## ordered In0.2Ga0.8As (space group I-4m2)
GGA-PBEsol results
bulk modulus K: 66 GPa

## TaWS4, sheet, -1.5% biaxial strain in its plane
GGA-PBE results
mean distance to the closest neighbouring atom: 2.427 angstrom
thickness between the outermost atoms: 3.172 angstrom
d_min(Ta–first shell): 2.447 angstrom
distance from tantalum to the furthest atom in its first coordination sphere: 2.468 angstrom

## LiCrO2 (space group C2/m)
PBE+U results
atomic volume: 9 Å³ per atom
experimental value: LiCrO2 (R-3m): volume 8.76 Å³/atom (diffraction)

## nickel indium bismuth antimonide (Ni6In2BiSb) (space group Pmm2), +1% equibiaxial strain in (100)
GGA-PBEsol results
electronic density of states near the Fermi level (within about 0.2 eV): 0.592 states/eV per atom
strain energy: 1.830 meV per atom
direction-averaged in-plane stress σip (positive for tension): 1.779 GPa